DFT results

orthorhombic CoF2 (No. 62) | r²SCAN+U | largest local spin moment inside an integration sphere 2.63 Bohr magnetons | average spin splitting in the highest 1 eV of occupied states 0.005 eV | mean spin splitting ⟨ΔEs⟩ of the empty bands (lowest 1 eV) 0.002 eV | E(best non-AM order) − E(best AM order) 0.5 meV per magnetic atom; vs experiment: CoF2 (P42/mnm): ordered moment = 2.57 μB (for Co, at a low temperature)
tetragonal Ba2ScO3Br (No. 129) | r2SCAN meta-GGA | energy spacing of the two uppermost valence bands 0.00 eV
AmHf(BO3)2 (R-3c) | r2SCAN meta-GGA | distance to the convex hull 18 meV atom⁻¹ | cohesion energy 6.89 eV atom⁻¹ | density 7.35 g/cm³ | ΔHf (incl. SOC) -3.060 eV atom⁻¹
orthorhombic RbNb4Br11 (No. 51) | r²SCAN+rVV10 | shortest Nb–Br bond length 2.55 angstrom | shortest Rb–Br bond length 3.59 angstrom
tetragonal MgTi2CoIr2Al2 (No. 115) | r2SCAN meta-GGA | Bader volume averaged over Mg sites 5.2 Å3 | Bader volume averaged over Ti sites 9.7 Å3 | Bader volume averaged over Co sites 14.3 Å3 | Bader volume averaged over Ir sites 30.6 Å3 | Bader volume averaged over Al sites 7.1 Å3
orthorhombic BaLaAg4 (No. 47) | r2SCAN meta-GGA | ε″ (interband, 0.5 eV) 48 | ε″ (interband, 0.75 eV) 38 | ε″ (interband, 1 eV) 30 | ε″ (interband, 1.25 eV) 22 | ε″ (interband, 1.5 eV) 17 | ε″ (interband, 2 eV) 11
orthorhombic Sc3Pd5 (No. 65) | r2SCAN meta-GGA | ρλ along the worst axis 19.7 ×10⁻¹⁶ Ω m²
orthorhombic TaNbW (No. 42) | r2SCAN meta-GGA | Bader volume averaged over Ta sites 17.0 Å3 | Bader volume averaged over Nb sites 16.1 Å3 | Bader volume averaged over W sites 18.5 Å3